DFT-PBEsol run on monoclinic indium germanate, -1.5% biaxial strain parallel to (001) finished: a-axis length = 6.558 Å, lattice parameter b = 8.736 Å, cell parameter along the c axis = 5.028 Å, D_calc = 5.723 g/cc, average nearest-neighbour interatomic distance = 1.820 Å, minimum distance from Ge to its nearest neighbors = 1.730 Å; vs lab value: In2Ge2O7 (C2/m): a = 6.647, b = 8.773, c = 4.918 Å (300 K, X-ray diffraction, on the paper's own axes)
DFT (r2SCAN) run on Tl2LiBiCl6 (space group P4/mmm) finished: harmonic average of the effective mass of holes over crystal directions = 0.211 m_e
DFT-PBE run on WSiC2 (space group P63mc) finished: D_calc = 8.308 g/cc, average nearest-neighbour interatomic distance = 1.940 Å, a-axis length = 3.108 Å, cell parameter along the c axis = 11.27 Å, ⟨dNN⟩ (W site, 4-fold coordination) = 2.064 Å
DFT-PBE run on Sr2SnTiO6 (space group Fm-3m), at a pressure of 10 GPa finished: harmonic average of the effective mass of holes over crystal directions = 1.101 m_e
DFT-PBE run on Ti4H5 (space group P-42m), +1.5% biaxial strain in the (001) plane finished: lattice strain Δd/d0 of the (001) planes = -1.791 %
DFT-PBE run on CaCoZnIn3 (space group Cmcm) finished: magnetization M = 0.00 μB/atom
DFT (r2SCAN) run on In2GaAs3 (space group I-4m2) finished: computed band gap Eg = 0.23 eV
SevenNet-l3i5 (machine-learned potential) run on ordered Cd0.5Hg0.5S0.5Te0.5 (space group P3m1), -1.5% biaxial strain in (0001), no Poisson relaxation finished: ΔE vs. the undeformed cell = 3.861 meV atom⁻¹, average in-plane normal stress (+ tensile, − compressive) = -1.354 GPa
DFT (LDA) run on wurtzite indium(III) nitride (space group P63mc) finished: mean atomic volume = 15.3 Å^3/atom; vs lab value: volume = 15.39 Å³/atom (diffraction)
PET-OMat-S (machine-learned potential) run on La2CoVO6 (space group P4/mmm) finished: C44 = 47.21 GPa, Poisson's ratio (Voigt–Reuss–Hill average) = 0.306, longitudinal sound speed in the polycrystalline material = 5.736 km/s, transverse sound velocity vt of the polycrystalline aggregate = 3.031 km/s, θD^el = 440.4 K
HSE06@PBE run on β-quartz germania finished: computed direct band gap = 4.894 eV; vs lab value: GeO2 (rutile, P42/mnm): band gap = 4.68 eV (10 K, optical absorption)
DFT-PBE run on KOs2S6 (space group Fd-3m) finished: mean atomic volume = 24.1 Å^3/atom
GFN1-xTB (tight binding) run on W2MoS3Se3, nanosheet finished: computed direct band gap = 1.816 eV
DFT (LDA) run on fluorite cadmium(II) fluoride (space group Fm-3m), +1.6% biaxial strain parallel to (111) finished: ΔE vs. the undeformed cell = 2.076 meV atom⁻¹, average in-plane normal stress (+ tensile, − compressive) = 1.861 GPa
DFT (r2SCAN) run on Fe4GeO8 (space group P-1) finished: magnetization M = 0.00 μB/atom
PET-MAD-S 1.6 (machine-learned potential) run on Si3H, sheet, -1% biaxial strain in its plane finished: min. optical phonon freq. at Γ (imag. as negative) = 70.43 cm^-1
DFT-PBEsol run on MoVC2 (space group R-3m) finished: min. optical phonon freq. at Γ (imag. as negative) = 102.8 cm^-1
PBE+D3 run on GaBNP (space group P-6m2) finished: mean atomic volume = 15.6 Å^3/atom
PET-MAD-S 1.6 (machine-learned potential) run on ordered Nb0.5Ta0.5 (space group Cmmm) finished: mean atomic volume = 18.2 Å^3/atom
SevenNet-0 (machine-learned potential) run on Hg3GaN (space group Pm-3m) (remark: without LO-TO splitting) finished: highest optical phonon frequency at Γ = 140 cm^-1
r2SCAN+D3(BJ) run on BiSe (bismuth monoselenide) (space group P63/mmc) (remark: doubtful: it includes the strain energy of another functional's geometry) finished: total energy with respect to the P-3m1 structure = 223.3 meV atom⁻¹
GFN1-xTB (tight binding) run on Ge7C (space group P3m1) finished: near-Fermi-level density of states (DOS, window half-width ≈ 0.2 eV) = 0.132 states/eV per atom, C11 = 85.79 GPa, C12 = 119.2 GPa, C13 = 56.47 GPa, C33 = 157.9 GPa, C44 = 22.85 GPa
SevenNet-l3i5 (machine-learned potential) run on GaAlNSb (space group P3m1) finished: formation energy per atom = -0.25 eV per atom
HSE06@PBE run on cubic potassium bismuthide (space group Fm-3m) finished: computed direct band gap = 0.789 eV